When La24InTi7O48 [P1] is calculated with HSE06, the volume is 16 Å^3/atom.
When Y2Al3 [No. 43] is calculated with r²SCAN, the volume is 23 Å^3/atom.
We ran r²SCAN+rVV10 on In3PTe2Se [Pmn21] and found that its volume is 31 Å^3/atom.
We ran r²SCAN on ScZrNi2Sn2 [No. 160] and found that its volume is 19 Å^3/atom.
We ran r²SCAN on Pr2Mo3O12 [No. 15] and found that its volume is 15 Å^3/atom.
When Cr8WMo7F48 [No. 148] is calculated with r²SCAN+U, the volume is 13 Å^3/atom.
When Ir2VSn [No. 139] is calculated with r²SCAN, the volume is 15 Å^3/atom.
When UIrGa5 [P4/mmm] is calculated with PBEsol, the volume is 18 Å^3/atom. Measurements on UIrGa5 (P4/mmm) find a volume of 17.96 Å³/atom (diffraction).